First-principles data

NaEu4B3N6 [Im-3m] by PBE+U → cell length a 7.551 Å
orthorhombic Pt₂MoSi₃ [No. 26], (001) biaxial strain, ε = -1% by GGA-PBEsol → cell length a 3.453 Å, unit-cell parameter b 9.053 Å, c lattice constant 5.505 Å, D_calc 11.01 g/cm³, average distance from each atom to its closest neighbor 2.427 Å, minimum first-shell coordination distance d_min of Mo 2.502 Å [lab value: Pt2MoSi3 (Pmc21): a = 3.484, b = 9.151, c = 5.482 Å (293 K, diffraction, on the paper's own axes)]
tetragonal Cu₂OSe [No. 115], (001) biaxial strain, ε = +0.8% by GGA-PBE → cell length a 3.278 Å, c lattice constant 5.848 Å, D_calc 5.866 g/cm³, average distance from each atom to its closest neighbor 2.108 Å, minimum first-shell coordination distance d_min of Cu 2.009 Å, longest center-to-vertex distance in the Cu coordination polyhedron 2.009 Å
trigonal Ge₂Ga₂Te₅ [No. 164] by rev-vdW-DF2 → cell length a 4.122 Å, c lattice constant 16.61 Å, D_calc 6.268 g/cm³, average distance from each atom to its closest neighbor 2.841 Å
rhombohedral Si₇C₃Ge₄ [No. 160], (0001) biaxial strain, ε = -1% by GGA-PBE → cell length a 3.530 Å, c lattice constant 63.22 Å, D_calc 3.820 g/cm³, average distance from each atom to its closest neighbor 2.109 Å, minimum first-shell coordination distance d_min of Ge 2.289 Å, longest center-to-vertex distance in the Ge coordination polyhedron 2.402 Å
rock-salt AgCl [No. 225] by DFT-LDA → cell length a 5.355 Å, D_calc 6.200 g/cm³, average distance from each atom to its closest neighbor 2.677 Å [lab value: a = 5.549 Å (chlorargyrite, rock salt, 299 K, X-ray diffraction), density 5.56 g/cm³ (face centered cubic)]
hexagonal AlHf₄N₃ [No. 194], (0001) biaxial strain, ε = +1% by GGA-PBE → cell length a 3.228 Å, c lattice constant 24.64 Å, D_calc 11.70 g/cm³, average distance from each atom to its closest neighbor 2.342 Å, minimum first-shell coordination distance d_min of Al 2.948 Å, longest center-to-vertex distance in the Al coordination polyhedron 3.228 Å
orthorhombic Ta₂O₅ [No. 65], under uniaxial strain of +4.5% in the [001] direction by GGA-PBE → cell length a 3.854 Å, unit-cell parameter b 13.13 Å, c lattice constant 4.064 Å, D_calc 7.136 g/cm³, average distance from each atom to its closest neighbor 1.970 Å, minimum first-shell coordination distance d_min of Ta 1.909 Å [lab value: unstrained Ta2O5 (α, tetragonal): density 8.53 g/cm³ (X-ray)]
Ba2BiTaO6 [R-3] by GGA-PBEsol → cell length a 6.075 Å, c lattice constant 14.60 Å, D_calc 8.118 g/cm³, average distance from each atom to its closest neighbor 2.164 Å
MgPb [P4/mmm], +3.6% biaxial strain in the (001) plane by GGA-PBE → cell length a 3.828 Å, c lattice constant 3.662 Å, D_calc 7.163 g/cm³, average distance from each atom to its closest neighbor 3.268 Å, minimum first-shell coordination distance d_min of Pb 3.268 Å, longest center-to-vertex distance in the Pb coordination polyhedron 3.828 Å
NaFeNbO4 [P4322] by PBE+U → cell length a 6.498 Å, c lattice constant 8.511 Å
tetragonal ScLiO₂ [No. 141] by GGA-PBEsol → cell length a 4.176 Å, c lattice constant 9.214 Å, D_calc 3.468 g/cm³, average distance from each atom to its closest neighbor 2.096 Å [lab value: a = 4.179, c = 9.361 Å (powder, synchrotron X-ray diffraction)]